Computed values

MoZr3S4Se2Te2 (space group P1); r2SCAN+D3(BJ); volume: 24.0 Å³ per atom
Fr2AsP2 (space group Fmmm); PET-MAD-S 1.6 (machine-learned potential); volume: 39.3 Å³ per atom
Ga4SrO7 (space group C2/c), +1.5% uniaxial strain along [010]; GGA-PBEsol; volume: 14.3 Å³ per atom [measured: unstrained Ga4SrO7 (C2/c): volume = 14.11 Å³/atom (diffraction)]
CaLaRu2Sn2 (space group P4mm); GGA-PBEsol; volume: 23.8 Å³ per atom
LuSi2NbO8 (space group I-4m2); GGA-PBEsol; volume: 10.8 Å³ per atom
NiCuRh4La2B2 (space group I4/mmm); r²SCAN; volume: 15.1 Å³ per atom
4H-SiC (space group P63mc), +1% biaxial strain in the (10-10) plane; Tersoff (force field); volume: 10.3 Å³ per atom [measured: unstrained SiC (24-layer polytype, R3m): volume = 10.37 Å³/atom (diffraction)]
ordered Ni2Sn0.5Si0.5O4 (space group F-43m); LDA+U; volume: 9.6 Å³ per atom
Ag2LaSrGe2 (space group P-3m1); r²SCAN; volume: 25.0 Å³ per atom
AgIn2 (space group Fm-3m); HISS; volume: 24.3 Å³ per atom [measured: AgIn2 (I4/mcm): volume = 22.17 Å³/atom (diffraction)]
Al2MoTi3 (space group P-3m1); r2SCAN+SOC; volume: 15.9 Å³ per atom
Al2NbTi (space group Fm-3m); PET-OMAD-S (machine-learned potential); volume: 16.1 Å³ per atom